Simulation summary

Y2S2Te (Immm) was studied in hybrid DFT (HSE06), where its mean atomic volume equals 30 Å^3/atom. Within WC, ScPd2Cu (I4/mmm) is found to have a theoretical band gap Eg of 0.0 eV. MgZrN2 (I4_1/amd) (-1% biaxial strain in the (001) plane) was studied in DFT (r2SCAN), where its total energy per atom referenced to zero strain equals 3.393 meV per atom and its ⟨σ∥⟩ (tension positive) equals -4.647 GPa. Ti2NiAl8 (P4/mmm) was studied in optPBE-vdW, where its formation energy from the elements equals -0.4 eV/atom. Within HISS+SOC, K2RbNbO4 (I-4) is found to have a theoretical Eg^dir of 5.818 eV. ZrTa3Si4Te4 (I4mm) (+2.4% biaxial strain in the (001) plane) was studied in r²SCAN+D3(BJ), where its lowest Γ-point phonon frequency excluding acoustic modes (imaginary reported as negative) equals 70.34 cm^-1. CoNi2Cd3 (P4/mmm) (on the lattice of CoNi2Ga3) was studied in PET-OMat-S (machine-learned potential) (remark: without LO-TO splitting), where its highest-frequency Γ mode without LO–TO splitting equals 314 cm^-1. ScRhNiZn (F-43m) was studied in PET-OMat-S (machine-learned potential), where its bulk modulus B equals 137 GPa. Within r²SCAN+D3(BJ)-ATM, SrCu2SiS4 (I-42m) (+3.6% biaxial strain in the (001) plane, other dimensions held) is found to have a theoretical band gap Eg of 1.3 eV. Experiment gives unstrained SrCu2SiS4 (P3121) a band gap of 3.04 eV (powder, 295 K, diffuse reflectance). Hf2NiGa (P4/mmm) was studied in DFT-LDA, where its formation energy from the elements equals -0.4 eV/atom. Within DFT-LDA, MgZnSe2 (R3m) is found to have a harmonic average of the effective mass of holes over crystal directions of 0.294 m_e. Within DFT (PBEsol), delta-TaNO (-4.5% biaxial strain in the (001) plane, other dimensions held) is found to have a theoretical Eg^dir of 2.053 eV. In the lab, unstrained TaNO (C2/m) shows a smallest direct gap of 2.59 eV (powder, optical). PbGe3 (I-42d) was studied in PET-OMAD-S (machine-learned potential), where its mean atomic volume equals 27 Å^3/atom. Within DFT (PBEsol), La2LiCuSi2 (P-6m2) is found to have a bulk modulus B of 73 GPa. Within DFT (PBEsol), rock-salt GaP (Fm-3m) is found to have a N(E) within ~0.2 eV of EF of 0.522 states/eV per atom and a Fermi velocity averaged over the Fermi surface of 8.331 10⁵ m/s. AlBPSb (P3m1) (+1% biaxial strain in the (0001) plane) was studied in DFT (r2SCAN), where its total energy per atom referenced to zero strain equals 2.706 meV per atom and its ⟨σ∥⟩ (tension positive) equals 2.213 GPa. BaGa2Sn3 (P6/mmm) was studied in DFT (r2SCAN), where its formation energy from the elements equals -0.2 eV/atom. CGa4Cl6O (R3m) was studied in DFT-LDA (remark: doubtful: it includes the strain energy of another functional's geometry), where its formation energy from the elements equals -0.8 eV/atom. InGa3Al4N8 (P3m1) was studied in rSCAN (remark: doubtful: it includes the strain energy of another functional's geometry), where its formation energy from the elements equals -1.0 eV/atom. Nb2TiSnS8 (P-1) was studied in vdW-DF, where its formation energy from the elements equals -1.1 eV/atom. Within DFT (r2SCAN), K2PtO2 (Cmc2_1) is found to have a mean atomic volume of 17 Å^3/atom. Within DFT (PBEsol), ScZnGaSi (Pmmm) is found to have a Poisson's ratio (Voigt–Reuss–Hill average) of 0.275, a longitudinal sound velocity vl (polycrystalline) of 5.394 km s⁻¹, a transverse elastic wave velocity in the polycrystal of 3.004 km s⁻¹ and a ΘD (elastic) of 398.1 K. Cd2Hg2Se3Te (P3m1) was studied in DFT-LDA, where its bulk modulus B equals 53 GPa. Within optB88-vdW, Sr4GeSI2 (P2/m) (remark: doubtful: the gap is so narrow that the bands may be inverted) is found to have a harmonic average of the effective mass of holes over crystal directions of 0.248 m_e. VNb2N3 (Cm) was studied in DFT (PBEsol) (remark: doubtful), where its electron-phonon resistivity at 300 K equals 30 μΩ·cm. Within DFT (PBEsol), Na2H2ClF3 (Pm) (+3% biaxial strain in the (001) plane) is found to have a lowest Γ-point phonon frequency excluding acoustic modes (imaginary reported as negative) of 59.87 cm^-1. Within PET-OMAD-S (machine-learned potential), ZrAgAl (P-6m2) is found to have a stiffness matrix element C44 of 54.07 GPa, a Poisson's ratio (Voigt–Reuss–Hill average) of 0.309, a longitudinal sound velocity vl (polycrystalline) of 4.882 km s⁻¹, a transverse elastic wave velocity in the polycrystal of 2.565 km s⁻¹ and a ΘD (elastic) of 325.1 K. NiTe2 (Pnnm) was studied in WC, where its N(E) within ~0.2 eV of EF equals 0.610 states/eV per atom. TaZn (P4/mmm) was studied in hybrid DFT (HSE06), where its formation energy from the elements equals 0.0 eV/atom. Within DFT (r2SCAN), YInS2 (R-3m) is found to have a stiffness matrix element C13 of 28.06 GPa, a stiffness matrix element C33 of 86.64 GPa, a stiffness matrix element C44 of 21.70 GPa, a Poisson's ratio (Voigt–Reuss–Hill average) of 0.268, a longitudinal sound velocity vl (polycrystalline) of 4.347 km s⁻¹ and a transverse elastic wave velocity in the polycrystal of 2.449 km s⁻¹. Within hybrid DFT (HSE06), hexagonal perovskite BaNiO3 (-3% uniaxial strain along [0001], other dimensions held) is found to have a lowest Γ-point phonon frequency excluding acoustic modes (imaginary reported as negative) of 51.51 cm^-1. Within DFT (PBEsol), YTiN2 (R-3m) (on the lattice of YHfN2) is found to have a lowest Γ-point phonon frequency excluding acoustic modes (imaginary reported as negative) of 123.7 cm^-1.